Li3NbSe4 (P-43m) was studied in hybrid DFT (HSE06), where its calculated minimum direct energy gap equals 3.41 eV.

Cl1 H1 Hg1 (P4/nmm) was studied in hybrid DFT (HSE06), where its calculated minimum direct energy gap equals 5.31 eV.

Ba2Fe4Cr2O11 (R3) was studied in r2SCAN+U, where its max. atomic moment equals 3.68 μB, its saturation magnetization equals 0.00 T and its energy gain of the FM state over the most stable alternative spin configuration equals -236 meV per magnetic atom.

Within hybrid DFT (HSE06), ordered BiI0.5Cl0.5 (C2/m) is found to have a calculated minimum direct energy gap of 1.30 eV.

Within DFT (r2SCAN), Mn1 N4 Th2 (I4/mmm) is found to have a calculated density of 10.53 g/cm3 and an atomisation energy per atom of 6.39 eV atom⁻¹.

Within rev-vdW-DF2, GeAsF7 (P1) is found to have a mean atomic volume of 16.8 Å3/atom.

In experiments on Fe2 O13 V4 (P21/c), the volume is 14.63 Å³/atom (153 K, diffraction). Fe2 O13 V4 (P2/m) was studied in r2SCAN+U, where its mean atomic volume equals 19.3 Å3/atom.

Within DFT (r2SCAN), Cl2 Cu1 O6 Se2 Sr2 (P21/c) is found to have a calculated density of 4.42 g/cm3, a decomposition energy (negative if stable) of 4 meV/atom and an atomisation energy per atom of 4.25 eV atom⁻¹.